With r2SCAN+D3(BJ), we obtain for F2I2O6Sn in P2_1, monoclinic a volume of 14.7 Å³/atom. Experimentally, it has a volume of 14.82 Å³/atom (293 K, diffraction).

With r²SCAN, we obtain for a neutral V_Zn center in Sr-Zn-Ga compound Sr2ZnGa2 in C2/m, monoclinic (periodic cell with 30 atoms) a density of states within about 0.4 eV of the Fermi level of 0.584 states/eV per atom.

With MACE-MPA-0 (machine-learned potential), we obtain for a neutral Mg-on-Ti antisite in MgTi2Pt2 in P4/mbm (30-atom cell, from the pure elements) a formation energy of 0.15 eV.

Calculations on a Pb_Ag center in Ag3SSe3Ta in R3m, rhombohedral (on 1 of 12 sublattice sites) with r²SCAN yield a net spin moment of the cell of 1 μB and a largest spin moment on one atom of 0.220 μB.

Calculations on a (10-10) slab of scandium silver indium oxide ScAg2InO4 in P-3m1, trigonal (14.0 Å thick) with GGA-PBEsol yield a surface energy of 0.75 J/m2.

Calculations on a film with its surfaces parallel to the (001) planes of At4Ba4Pb (film thickness ~11 Å, plane indexed on the ordered lattice, Br replacing the outermost At atoms) with GGA-PBEsol yield an electron affinity of 2.41 eV.

With GGA-PBEsol, we obtain for a neutral Ga_Mn center (next to 4 Mn and 4 Rh) in Mn-Rh-Ga compound Mn2RhGa in F-43m, cubic (periodic cell with 32 atoms) (remark: not the ground state) a density of states within about 0.4 eV of the Fermi level of 1.082 states/eV per atom, a spin polarisation near the Fermi level of -24.14 %, a net spin moment of the cell of 48.12 μB and a largest spin moment on one atom of 3.173 μB.

With GGA-PBEsol, we obtain for Ba6PtAs2 in C2/m an elastic Debye temperature of 100.9 K.